Computed values

rock-salt scandium monosulphide (Fm-3m, cubic), 7.5 GPa by PET-OMAD-S (machine-learned potential) => shear modulus (Hill average) 68.14 GPa, Young's modulus (Hill average) 175.4 GPa, elastic constant C11 351.2 GPa, elastic constant C12 30.27 GPa, elastic constant C44 35.10 GPa, Poisson's ratio (Hill average) 0.287
CuPt-ordered InP0.5As0.5 by DFT-PBEsol => shear modulus (Hill average) 29.27 GPa, Young's modulus (Hill average) 75.66 GPa, elastic constant C11 106.2 GPa, elastic constant C12 41.33 GPa, elastic constant C13 34.62 GPa, elastic constant C33 113.7 GPa
zinc-blende InP (F-43m) by DFT-PBEsol => shear modulus (Hill average) 31.99 GPa, Young's modulus (Hill average) 82.64 GPa, elastic constant C11 93.24 GPa, elastic constant C12 52.50 GPa, elastic constant C44 43.30 GPa, Poisson's ratio (Hill average) 0.292; vs experiment: shear modulus = 33 GPa, Young's modulus = 89 GPa, C11 = 101.1 GPa, C12 = 56.1 GPa (298 K), C44 = 45.6 GPa (zincblende, 300 K), Poisson's ratio = 0.369 (zincblende, single crystal, 300 K, stress and transverse strain within {111} plane, from measured elastic constants, ultrasonic wave velocities)
Al3 N1 P2 (Imm2, orthorhombic) by DFT-PBEsol => shear modulus (Hill average) 57.15 GPa, Young's modulus (Hill average) 146.1 GPa, Poisson's ratio (Hill average) 0.278, Vickers hardness (empirical estimate) 8.629 GPa, longitudinal speed of sound in a polycrystal 8.390 km/s
C1 Hf1 Ti1 (R3m, rhombohedral) by PET-OMAD-S (machine-learned potential) => shear modulus (Hill average) 60.67 GPa, Young's modulus (Hill average) 157.1 GPa, elastic constant C11 269.3 GPa, elastic constant C12 74.48 GPa, elastic constant C13 62.65 GPa, elastic constant C33 219.0 GPa
PtS (P42/mmc), at 5 GPa by PET-OMAD-S (machine-learned potential) => shear modulus (Hill average) 22.96 GPa, Young's modulus (Hill average) 65.57 GPa, elastic constant C11 192.0 GPa, elastic constant C12 78.21 GPa, elastic constant C13 165.4 GPa, elastic constant C33 361.4 GPa
fluorite-type ScH2 (Fm-3m) by PET-OMAD-S (machine-learned potential) => shear modulus (Hill average) 58.30 GPa, Young's modulus (Hill average) 145.3 GPa, elastic constant C11 154.6 GPa, elastic constant C12 66.16 GPa, elastic constant C44 70.17 GPa, Poisson's ratio (Hill average) 0.247
tripotassium arsenide (K3As) (P63/mmc, hexagonal) by DFT-PBEsol => shear modulus (Hill average) 6.83 GPa, Young's modulus (Hill average) 17.64 GPa, elastic constant C11 25.21 GPa, elastic constant C12 13.22 GPa, elastic constant C13 4.69 GPa, elastic constant C33 31.94 GPa
GaBP2 (P-4m2) by DFT-PBEsol => shear modulus (Hill average) 83.64 GPa, Young's modulus (Hill average) 202.7 GPa, elastic constant C11 234.8 GPa, elastic constant C12 34.52 GPa, elastic constant C13 72.52 GPa
indium(III) antimonide (InSb) by PET-OMAD-S (machine-learned potential) => shear modulus (Hill average) 23.38 GPa, Young's modulus (Hill average) 60.45 GPa, elastic constant C11 69.50 GPa, elastic constant C12 38.23 GPa, elastic constant C44 30.61 GPa, Poisson's ratio (Hill average) 0.293; vs experiment: shear modulus = 22.1 GPa (isotropic average of measured elastic constants), Young's modulus = 61.9 GPa (zincblende, isotropic polycrystal average), C11 = 69.18 GPa (zincblende, extrapolated to 0 K from 4.2 K, at 10 MHz, ultrasound), C12 = 36.45 GPa (zincblende), C44 = 30.2 GPa (cubic ZnS structure), Poisson's ratio = 0.27 (sphalerite)
antifluorite diberyllium carbide, -0.8% (001) biaxial strain by DFT-PBEsol => shear modulus (Hill average) 247.1 GPa, Young's modulus (Hill average) 538.5 GPa, energy relative to the unstrained cell 2.045 meV/atom, mean in-plane stress, positive in tension -4.970 GPa, Poisson's ratio (Hill average) 0.090; vs experiment: unstrained Be2C (CaF2 type, Fm-3m): Young's modulus = 314.4 GPa; unstrained Be2C (Fm-3m): Poisson's ratio = 0.1
cobalt monogermanide (CoGe) (Pm-3m, cubic) by MACE-MPA-0 (machine-learned potential) => shear modulus (Hill average) 30.79 GPa, Young's modulus (Hill average) 87.45 GPa, elastic constant C11 215.0 GPa, elastic constant C12 166.8 GPa, elastic constant C44 36.26 GPa, Poisson's ratio (Hill average) 0.420